DFT results

AlB2-type zirconium boride; r²SCAN; density of electronic states g(E) within roughly 0.2 eV on either side of the Fermi level 0.097 states/eV per atom
Zn5S3Se2 in R3m, (11-20) surface, 7.6 Å film; GGA-PBE; calculated smallest valence-to-conduction band gap at the same k-point 2.471 eV
Sn4SeS7 in P3m1; MACE-MPA-0+D3(BJ) (machine-learned potential); formation energy from the elements -0.53 eV atom⁻¹
ordered AlP0.5As0.5 (11-20) in R3m, 15.8 Å film; DFT-LDA; ionization energy 5.65 eV
delta-gallium monoselenide in P6_3mc; GLLB-SC; electron effective mass 0.14 m_0; vs experiment: GaSe (phase not stated): electron mass 0.5 m_e (in the basal plane, indirect-gap conduction band minimum)
Cs5KCl6 in C2/m; DFT-LDA; static dielectric constant 10.0
PtMoTe4 in P-6m2, neutral point defect Pt_Te (next to 3 Mo), 24-atom cell, from the pure elements; rev-vdW-DF2; E_f 2.31 eV
CoNiGe2 (010) in Pmn2_1, 5.3 Å film; GGA-PBE; WF 4.64 eV
KCaCO3F in P-6m2; vdW-DF-cx; V/N 14.3 Å³/atom; vs experiment: volume 14.32 Å³/atom (293 K, diffraction)
Ti2Sn (11-20) in P6_3/mmc, 9.4 Å film; GGA-PBE; density of electronic states g(E) within roughly 0.2 eV on either side of the Fermi level 0.922 states/eV per atom
Ga2TeSe in P63mc, sheet, 4 layers; PBE+D3(BJ); harmonic average of the effective mass of holes over crystal directions 1.249 m_0
Si8GeCSn6 in Amm2; SCAN; density of electronic states g(E) within roughly 0.4 eV on either side of the Fermi level 0.137 states/eV per atom
orthorhombic GeS in Pnma, sheet, 2 layers; r²SCAN+rVV10; ionization energy 5.14 eV; vs experiment: GeS (orthorhombic layered, Pnma): ionisation energy 5.74 eV (XPS)
geikielite (magnesium titanium trioxide), (0001)-oriented surface, 13.9 Å film; HSEsol; calculated energy band gap 5.25 eV; vs experiment: bulk MgTiO3 (geikielite, R-3): band gap 3.7 eV
gold (001) in Fm-3m, 8.2 Å film; PET-OMAD-S (machine-learned potential); E_surf 1.21 J/m^2; vs experiment: Au (Fm-3m): mean surface energy 1.35 J/m²
HfZrSnS6 in P3m1, neutral point defect Hf_i, 36-atom cell, from the pure elements; vdW-DF-cx (remark: doubtful: it includes the strain energy of another functional's geometry); E_f -2.36 eV
HfTa4C5 in R-3m, N substituting for C (site 1 of 3), 20% N; r²SCAN; lattice parameter along the a axis 3.179 Å; lattice constant c 38.72 Å; mean dopant–neighbour distance over the 6 closest atoms 2.284 Å; volume change per atom -0.484 %
yttrium sesquioxide in R-3c; HSE06@PBE; calculated largest energy gap near the Fermi level 6.213 eV; calculated occupied-unoccupied gap 6.213 eV; vs experiment: Y2O3 (Ia-3): band gap 5.6 eV (approximate value)
PdPt5Ge3 in Amm2, (010) surface, 17.3 Å film; GGA-PBEsol; E_surf 1.59 J/m^2
GeSi2N4 in P2_1/m, neutral point defect v_Ge, 28-atom cell; GGA-PBE; average outward displacement of the defect's nearest neighbors 0.095 Å; max. displacement of host atoms 0.147 Å
Zr2FeCo3 in R-3m; vdW-DF-cx; density of electronic states g(E) within roughly 0.4 eV on either side of the Fermi level 1.178 states/eV per atom; spin polarisation of the electronic states near the Fermi level -21.10 %; maximum atom-resolved spin moment 1.831 μ_B
CaZn2Sb2, (10-11) film, about 14 Å thick, with Mg for the outermost Zn; r²SCAN; CBM depth below vacuum 2.84 eV
Ta2O5 in Pmmn, (010) surface, 6.6 Å film; MACE-MPA-0 (machine-learned potential) (remark: doubtful); E_surf 0.70 J/m^2
L11 silver antimony ditelluride (11-20), 6.5 Å film; PET-OMAD-S (machine-learned potential); E_surf 0.50 J/m^2